DFT results

r2SCAN+SOC run on trigonal SrMgCu₂Zn₂ intermetallic in No. 164, cell parameters taken from SrMgAu₂Zn₂ finished: computed band gap = 0.00 eV
r2SCAN run on tetragonal LiScO₂ (lithium scandium oxide) in No. 122 finished: computed band gap = 5.14 eV
HSEsol run on hexagonal ordered Li₃As₀.₅Sb₀.₅ in No. 187 finished: computed band gap = 0.88 eV
HSE06 run on orthorhombic CsMg₃ZnPAs₂ in No. 25 finished: computed band gap = 1.79 eV
rMS-RPBEl run on tetragonal Mg₂NiCu intermetallic in No. 123 finished: computed band gap = 0.00 eV
WC run on chalcopyrite CdGeP₂ in No. 122 finished: computed band gap = 0.74 eV; vs experimental value: band gap 1.8 eV
HSE06+D3 run on orthorhombic LaBrI₂ in No. 63, (010) biaxial strain, ε_∥ = +3%, ε_⊥ = 0 finished: computed band gap = 3.56 eV
HSE06 run on rhombohedral Ba₂NiGe (barium nickel germanide) in No. 160, cell parameters taken from Ba₂PdGe finished: computed band gap = 0.00 eV
DD-RSH-CAM run on rhombohedral BiAlO₃ finished: computed band gap = 4.80 eV
PBEsol run on TeO3 in R-3c, +1.6% biaxial strain in the (10-10) plane finished: computed band gap = 1.19 eV; vs experimental value: unstrained TeO3 (VF3-type rhombohedral (phase I, beta-TeO3), R-3c): band gap 3.25 eV (powder)
rSCAN run on trigonal ordered Hg₀.₃₇₅Mg₀.₆₂₅S₀.₆₂₅Se₀.₃₇₅ in No. 156 finished: computed band gap = 0.63 eV
PBEsol run on CaSn2Te3 in P-3m1 finished: computed band gap = 0.46 eV
B1WC run on trigonal CsTiO₆Cl in No. 149, -2.4% (0001) biaxial strain finished: computed band gap = 2.94 eV
HSE06 run on orthorhombic Sc₂S₃ (scandium sulfide) in No. 70 finished: computed band gap = 1.99 eV; vs experimental value: band gap 2.53 eV (powder, diffuse reflection spectroscopy)
r2SCAN run on tetragonal RhGe₂ (rhodium germanide) in No. 140 finished: computed band gap = 0.00 eV
HSE06 run on GeSi5 in I-4m2, at 2 GPa finished: computed band gap = 1.09 eV
DSH run on tetragonal ordered SrTe₀.₂₅Se₀.₇₅ in No. 123 finished: computed band gap = 3.40 eV
r2SCAN run on hexagonal Y₂Cu₂Te (yttrium copper telluride) in No. 187 finished: computed band gap = 0.00 eV
HSEsol+SOC run on tetragonal NiSi (nickel silicide) in No. 129 finished: computed band gap = 0.00 eV; vs experimental value: NiSi (Pnma): band gap 0 eV (a metal, no gap)